Calculated properties

Compound & Symmetry & Case & Theory & Remark & Result & measured \\
\hline
BaCaZr$_{2}$O$_{6}$ (barium calcium zirconium oxide) & Imm2 & - & RPBE & doubtful & directional harmonic mean hole mass ⟨1/m$_{h}$*⟩⁻¹ 2.381 m_e & - \\
WMo$_{2}$S$_{6}$ (tungsten molybdenum sulfide) & Cm & - & HSE06@PBE & - & calculated lowest direct bandgap 1.955 eV & - \\
cubic perovskite YAlO$_{3}$ & - & - & PBE0 & - & calculated lowest direct bandgap 5.785 eV & - \\
SnGeSi$_{2}$O$_{8}$ & Immm & external pressure of 9 GPa & mBJ & - & effective mass of electrons 0.38 m_e & - \\
PbSi$_{3}$C$_{2}$Ge$_{2}$ & P3m1 & - & rev-vdW-DF2 & - & D(E) averaged from about 0.2 eV below to about 0.2 eV above E$_{F}$ 0.169 states/eV per atom & - \\
MnPtSb (manganese platinum antimonide) & F$\bar{4}$3m & - & r²SCAN & - & volume per atom 20 Å^3/atom & volume = 19.81 Å³/atom (diffraction) \\
B20 CoSi & P213 & +0.8% biaxial strain in the (111) plane & GFN1-xTB (tight binding) & - & strain energy per atom 1.256 meV/atom; direction-averaged in-plane stress σ$_{ip}$ (positive for tension) 2.123 GPa & - \\
ZnMn$_{2}$O$_{4}$ (zinc manganese oxide) & Imma & -1% equibiaxial strain in (001) & GGA-PBE & - & largest O–ligand distance in the first coordination shell 2.219 angstrom & - \\